Computed values

compound  space group  case  theory  result  lab value
AlSb  F4̄3m  -  vdW-DF3-opt2  lattice parameter a 6.187 Å  a = 6.136 Å (sphalerite, 298 K)
body-centered orthorhombic BeH₂  -  -  optB88-vdW  shear modulus (isotropic average) 25.4 GPa; E (polycrystalline average) 57.4 GPa; isotropic Poisson's ratio 0.130; single-crystal elastic constant C11 48.9 GPa; single-crystal elastic constant C12 1.3 GPa; single-crystal elastic constant C13 2.3 GPa  -
cubic perovskite KNiF₃  -  -  r²SCAN  bulk elastic modulus 91 GPa  bulk modulus = 85 GPa (from the measured elastic constants of Rousseau et al. 1974)
lillianite Pb₃Bi₂S₆  -  -  MS2  single-crystal elastic constant C33 93.0 GPa; single-crystal elastic constant C44 0.7 GPa; single-crystal elastic constant C66 38.7 GPa  -
perovskite CsCaCl₃  -  -  r2SCANh  lattice parameter a 5.407 Å  a = 5.396 Å (perovskite)
KSi2P3  C2/c  -  r2SCAN+rVV10  volume per atom 22.3 Å³ per atom  volume = 22.44 Å³/atom (296 K, diffraction)
antifluorite Li₂Te  Fm3̄m  -  r²SCAN  volume per atom 23.2 Å³ per atom  volume = 22.93 Å³/atom (diffraction)
Cs₂W₃O₉(TeO₃)  P6₃  -  PBE0  high-frequency dielectric constant 3.74  -
Ca12Al14O33  I-4  on the r2SCAN structure  mTASK  theoretical band-gap energy 4.90 eV  Ca12Al14O33 (I-43d): band gap = 6.5 eV (undoped insulator, to cage conduction band)
rhombohedral Bi  R3̄m  -  revTPSS  volume per atom 34.8 Å³ per atom  volume = 34.99 Å³/atom (4 K, diffraction)
H-form P₄O₁₀  -  -  MACE-MPA-0 (a learned potential that was trained on PBE), at its own relaxed structure and not DFT's  volume per atom 18.1 Å³ per atom  volume = 14.48 Å³/atom (diffraction)
orthorhombic SiS₂  Ibam  -  r²SCAN  E_f -0.76 eV/atom  formation enthalpy = -250.6 kJ/mol (298 K)